Simulation summary

Crystal; Symmetry; Case; experimental value; Functional; Remark; Result
alpha-quartz GeO2; P3221; -; band gap = 6.6 eV (hexagonal, quartz type); LAK; -; calculated Eg^dir 4.024 eV
hafnium(III) nitride; F-43m; -; -; DFT (PBE); doubtful; average band velocity magnitude at EF 7.465 10⁵ m/s
CdI2-type FeBr2; P-3m1; -; ordered moment = 4.4 μB (hexagonal, for Fe, neutron diffraction); r2SCAN+rVV10; -; "DOS near EF (about ±0.2 eV) 0.813 states/eV per atom; average band velocity magnitude at EF 1.574 10⁵ m/s; near-EF spin polarization -100 %; largest local spin magnetic moment μ_spin 3.577 μB"
beta-Ga2O3; C2/m; -; formation enthalpy = -1089 kJ/mol (298.15 K); DFT (PBE); -; formation energy from the elements -1.8 eV atom⁻¹
Li1 O2 Ti1; R-3m; fixed LiAlO2 cell; -; DFT (PBEsol); -; "avg. NN distance rNN 2.004 angstrom; average distance from the Ti site to its 6 nearest neighbors 2.005 angstrom"
NaLiSn4As4; P2/m; +1.6% biaxial strain in the (001) plane; -; PET-OMAD-S (machine-learned potential); -; average volume per atom 25 Å³ per atom
Sn3GeSi2N8; Pm; -1.5% biaxial strain in the (001) plane; -; DFT (PBE); -; "strain-induced change in total energy 4.787 meV per atom; average in-plane stress (σxx + σyy)/2 (tensile > 0) -3.575 GPa"
WIrO4; Cmmm; -2.4% uniaxial strain along [010]; -; PET-OMat-S (machine-learned potential); -; average volume per atom 11 Å³ per atom
Co1 Ge2 Mn2 Zn1; P-6m2; -; -; PET-OMat-S (machine-learned potential); -; minimum optical phonon frequency ω_min at the Γ point (imaginary modes negative) -37.41 1/cm
Sn3TiS4Se4; P-3m1; -; -; rev-vdW-DF2; -; formation energy from the elements -0.6 eV atom⁻¹
ordered GaP0.5Sb0.5; R-3m; -; -; DFT (PBEsol); -; average volume per atom 20 Å³ per atom
Bi2 Mn1 Se4; C2/m; -1% equibiaxial strain in (001); unstrained Bi2 Mn1 Se4 (C2/m): ordered moment = 3.45 μB (single crystal, for Mn, 4.2 K, single-crystal neutron diffraction); r2SCAN meta-GGA; -; largest local spin magnetic moment μ_spin 4.348 μB
rocksalt yttrium monoantimonide; Fm-3m; -; -; revTPSS; -; "DOS near EF (about ±0.2 eV) 0.145 states/eV per atom; G_VRH 37.58 GPa; Hill-averaged Young's modulus 93.90 GPa; elastic modulus C11 159.0 GPa; elastic modulus C12 14.12 GPa; elastic modulus C44 23.44 GPa"
Ge4 Se1 Sn3 Te6; Cm; biaxially strained by -3% in the (001) plane, cell otherwise fixed; -; HSE06 hybrid DFT; -; calculated band-gap energy 0.2 eV
C3 Nb2 Ta3 Ti1; Cm; +2% equibiaxial strain in (001); -; r2SCAN meta-GGA; -; "lattice constant a 11.34 angstrom; lattice constant b 3.187 angstrom; unit-cell parameter c 7.285 angstrom; density 10.59 g/cm3; avg. NN distance rNN 2.166 angstrom; shortest Ta–neighbor distance in the first coordination shell 2.149 angstrom"
S2 Se2 Sn1 Zr1; P3m1; -; -; optB88-vdW; -; average volume per atom 25 Å³ per atom
Hf1 Ni1 Si2; P4/mmm; -; -; DFT (PBE); -; average volume per atom 14 Å³ per atom
manganese thiophosphate; -; ultrathin sheet, isotropic in-plane strain of +1.5%; -; PET-OMat-S (machine-learned potential); -; "strain-induced change in total energy 3.578 meV per atom; mean in-plane 2D stress (positive = tensile) 1.150 N/m"
Al10 Ta1 W1; P312; -; -; DFT (PBE); doubtful; DOS near EF (about ±0.4 eV) 0.296 states/eV per atom
ordered Hf0.5Zr0.5SeTe; -; ultrathin sheet, isotropic in-plane strain of +3%; -; DFT (PBEsol); -; "strain-induced change in total energy 13.97 meV per atom; mean in-plane 2D stress (positive = tensile) 1.775 N/m"
ordered Cs0.6Rb0.4Cl; P4/mmm; -; -; PET-MAD-S 1.6 (machine-learned potential); -; elastic modulus C44 6.13 GPa
TiVO4; Pmn21; -; -; DFT (PBE); -; "density 4.341 g/cm3; avg. NN distance rNN 1.907 angstrom; lattice constant a 2.903 angstrom; lattice constant b 9.273 angstrom; unit-cell parameter c 4.627 angstrom; minimum nearest-neighbour distance for V 1.875 angstrom"
Al6 Cu5 Ir1; Pmmm; -; -; MACE-MPA-0 (machine-learned potential); -; average volume per atom 13 Å³ per atom
In7AlN8; Pm; +1% biaxial strain in the (001) plane; -; HSE06 hybrid DFT; -; calculated band-gap energy 1.0 eV